Calculations on Ca3CSe in Pm-3m, no. 221 with DFT-LDA yield an incompressibility of 53 GPa.
Calculations on Hf3ZrN2 in Amm2 with PET-OMAD-S (machine-learned potential) yield an incompressibility of 182 GPa.
Calculations on Cs2PtH6 in Fm-3m, no. 225 with MACE-MPA-0 (machine-learned potential) yield an incompressibility of 18 GPa.
With DFT (PBEsol), we obtain for wurtzite zinc sulphide in P6_3mc, no. 186 an incompressibility of 78 GPa. In the lab, it shows a bulk modulus of 76 GPa (single crystal).
With PET-MAD-S 1.6 (machine-learned potential), we obtain for In2GaP3 in P3m1, no. 156 an incompressibility of 68 GPa.
With PET-OMAD-S (machine-learned potential), we obtain for TaW3N4 in Amm2, no. 38 an incompressibility of 352 GPa.
With MACE-MPA-0 (machine-learned potential), we obtain for MnCoPtNi9 in P4mm, no. 99 an incompressibility of 205 GPa.
Calculations on Sc2YAlN4 in P4/mmm with PET-OMAD-S (machine-learned potential) yield an incompressibility of 184 GPa.
Calculations on InGaS3 in P63/mmc with SevenNet-0 (machine-learned potential) yield an incompressibility of 68 GPa.
Calculations on BSbO4 in I-4, no. 82 with DFT (PBEsol) yield an incompressibility of 35 GPa.
Calculations on wurtzite indium(III) antimonide in P6_3mc, no. 186 with DFT (PBE) yield an incompressibility of 37 GPa. Experiment gives InSb (F-43m) a bulk modulus of 46.5 GPa (300 K, from single-crystal elastic constants).
Calculations on chalcopyrite cadmium tin arsenide with r2SCAN+D3(BJ) yield an incompressibility of 58 GPa.
Calculations on B2NP in P-6m2, no. 187 with SevenNet-l3i5+D3(BJ) (machine-learned potential) (remark: doubtful: it relaxed to a cell whose proportions differ from the given one's by over 8%) yield an incompressibility of 91 GPa.
With DFT (PBEsol), we obtain for cubic perovskite caesium cadmium chloride an incompressibility of 36 GPa.
With DFT (PBEsol), we obtain for CdHgSSe in P3m1, no. 156 an incompressibility of 55 GPa.
With DFT (PBE), we obtain for L12 NbZn3 in Pm-3m, no. 221 an incompressibility of 124 GPa.
Calculations on YSc2InN4 in P2/m with r2SCAN+D3(BJ) yield an incompressibility of 196 GPa.
Calculations on Zr2N2O in I4/mmm, no. 139 with r2SCAN meta-GGA yield an incompressibility of 157 GPa.
With PET-OMat-S (machine-learned potential), we obtain for half-Heusler TbNiSb an incompressibility of 95 GPa.
With MACE-MPA-0 (machine-learned potential), we obtain for AlMoPt2 in Pmm2, no. 25 an incompressibility of 246 GPa.
With DFT (PBE), we obtain for Ga2AlAs2Bi in I-4m2 an incompressibility of 52 GPa.
With MACE-MPA-0 (machine-learned potential), we obtain for K2TeCl6 (potassium hexachlorotellurate) in Fm-3m, no. 225 (lattice fixed to that of Tl2TeCl6) an incompressibility of 10 GPa.
With DFT (PBE), we obtain for LiMgAuSn in F-43m, no. 216 (lattice fixed to that of LiMgPdSn) an incompressibility of 93 GPa.
Calculations on Ba2SrHf3O9 in P4/mmm with MACE-MPA-0 (machine-learned potential) yield an incompressibility of 161 GPa.
Calculations on Hg2MgS2Se in I-4m2, no. 119 with DFT (PBEsol) yield an incompressibility of 56 GPa.
Calculations on PdPt2Ni2 in Imm2, no. 44 with PET-OMat-S (machine-learned potential) yield an incompressibility of 205 GPa.
Calculations on Cd4SSeTe2 in Pm with PET-OMAD-S (machine-learned potential) yield an incompressibility of 46 GPa.
Calculations on NbTiGe2 in Cmmm, no. 65 with PET-OMAD-S (machine-learned potential) yield an incompressibility of 136 GPa.
Calculations on fcc iridium with DFT (PBE) yield an incompressibility of 349 GPa. Experiment gives it a bulk modulus of 383 GPa (fcc, powder, 300 K, diamond-anvil cell x-ray diffraction).
Calculations on CsTe2Se6 in R-3m, no. 166 with MACE-MPA-0 (machine-learned potential) yield an incompressibility of 18 GPa.
Calculations on Cd2HgS2Se in P3m1 with r2SCAN meta-GGA yield an incompressibility of 57 GPa.
Calculations on Rb2PdC2 in P-3m1 with DFT (PBEsol) yield an incompressibility of 35 GPa.